Computed values

C4H5N3O2 [P1] / rVV10 / mean atomic volume 9.1 A^3/atom [lab value: volume = 9.69 Å³/atom (105 K, diffraction)]
BaAs2O6 [C2/c], -0.75% uniaxial strain along [001] / SevenNet-0+D3(BJ) (machine-learned potential) / mean atomic volume 14.3 A^3/atom
KAgTlAlS4 [I-4] / r2SCAN meta-GGA / mean atomic volume 26.1 A^3/atom
MoV3S6Se2 [C2/m] / PET-MAD-S 1.6 (machine-learned potential) / mean atomic volume 17.9 A^3/atom
NiPd2In3 [P3m1] / r2SCAN meta-GGA / mean atomic volume 18.5 A^3/atom
C18H10O4 [P-1] / r2SCAN+D3(BJ)-ATM / mean atomic volume 9.9 A^3/atom [lab value: volume = 10.14 Å³/atom (173 K, diffraction)]
Ba2N6BrF [Pm] / r2SCAN meta-GGA / mean atomic volume 19.4 A^3/atom
alpha-cristobalite GeO2 [P41212], -0.8% uniaxial strain along [110] / MACE-MPA-0 (machine-learned potential) / mean atomic volume 16.0 A^3/atom [lab value: unstrained GeO2 (P42/mnm): volume = 9.26 Å³/atom (diffraction)]